CsBrF6 in R-3; SevenNet-l3i5 (machine-learned potential) (remark: without LO-TO splitting); ω_max(Γ) 535 cm-1; vs lab value: highest zone-centre phonon 562 cm⁻¹ (powder, Raman)
trigonal YAl₂N₃ in P-3m1; DFT-LDA (remark: without LO-TO splitting); ω_max(Γ) 727 cm-1
trigonal SnTiSe₄ in P-3m1; DFT-LDA (remark: without LO-TO splitting); ω_max(Γ) 274 cm-1
vacancy-ordered double perovskite Rb₂PtCl₆; GGA-PBEsol (remark: without LO-TO splitting); ω_max(Γ) 340 cm-1
orthorhombic FeCoPd in Imm2; PET-OMat-S (machine-learned potential) (remark: without LO-TO splitting); ω_max(Γ) 261 cm-1
P2Pd in I4/mmm; PBE+D3(BJ) (remark: without LO-TO splitting); ω_max(Γ) 241 cm-1
MoCo2 in Fd-3m; GGA-PBEsol (remark: without LO-TO splitting); ω_max(Γ) 416 cm-1
rhombohedral GeSi₅N₈ in R-3m, -2% equibiaxial strain in (0001); GGA-PBEsol (remark: without LO-TO splitting); ω_max(Γ) 980 cm-1